Calculations on a neutral missing Ga atom (site 1 of 4) in Al2 As3 Ga4 P3 (space group Cm) (36-atom cell) with GGA-PBE yield a theoretical largest gap near EF of 0.912 eV and a theoretical ε(lowest unoccupied) − ε(highest occupied) of 0.000 eV.

With PBE0@PBE, we obtain for an atomically thin sheet of S2 Sb2 Se1 an ionization potential (IP) of 6.56 eV.

With GGA-PBEsol, we obtain for the (0 0 1) surface of Si6 Ta2 V1 (space group C222) (13.0 Å film) a WF of 4.05 eV.

When Cr2 Se4 Zn1 (Fd-3m) is measured, the ordered moment is 3.04 μB (for Cr, 1.5 K, powder neutron diffraction). Calculations on Cr2 Se4 Zn1 (space group Fd3̄m) with RPBE yield a maximum local spin moment of 2.865 μ_B.

With MACE-MPA-0 (machine-learned potential), we obtain for Li substituting for Mg in MgZn3O4 (space group P3m1) (1 in 4) a substitutional energy of 2.10 eV.

Calculations on S1 Se3 Sn1 Ti1 (space group Pm) with PBE+D3(BJ) yield an average interlayer distance d of 5.867 Å.

Calculations on Cd1 Hg1 S5 Zn3 (space group R3m) with Stillinger-Weber (force field) (remark: without LO-TO splitting) yield a maximum zone-center phonon frequency (no LO-TO splitting) of 456 cm-1.

With GGA-PBEsol, we obtain for the (112̄0) surface of Cu1 In1 Se2 (space group R3m) (6.1 Å film) a mean nearest-neighbour distance of 2.412 Å, a z_max − z_min of the slab's atomic positions of 4.519 Å and a minimum atomic pair distance r_min of 2.313 Å.

With r²SCAN, we obtain for an atomically thin sheet of Pt1 Se2 Te2 Ti1 (space group Cm) (3 layers) (remark: doubtful) an electron affinity of 4.77 eV.

Calculations on CuAu-type InGaAs₂ (under +1.5% of biaxial strain in the (001) plane) with DFT-LDA yield a theoretical ε(lowest unoccupied) − ε(highest occupied) of 0.000 eV.

Calculations on an atomically thin sheet of F1 O1 V1 (space group Pmmn) (1 layer) with SevenNet-l3i5+D3(BJ) (machine-learned potential) yield a cleavage energy of 0.58 J m⁻².

With GGA-PBEsol, we obtain for Al1 Ga1 In1 N5 Sc2 (space group Imm2) an enthalpy of formation of -1.04 eV per atom.

With DFT-LDA, we obtain for Cd1 Te5 Zn4 (space group R3m) a direction-averaged hole mass mh (harmonic mean) of 0.222 m_e.

With r²SCAN, we obtain for an atomically thin sheet of S1 Se1 Zr1 (space group P3m1) (2 layers) (remark: doubtful) an ionization potential (IP) of 6.11 eV.

With SevenNet-0 (machine-learned potential), we obtain for a neutral Sb-on-Ge antisite defect in a sheet of Ge1 Sb2 Se2 Te2 (28-atom cell, from the pure elements) (remark: doubtful: it includes the strain energy of another functional's geometry) a ΔEf of -0.08 eV.

With GGA-PBE, we obtain for the (0 0 1) surface of Si (space group C2/m) (14.1 Å film, hydrogen-capped) an electron affinity of 3.84 eV.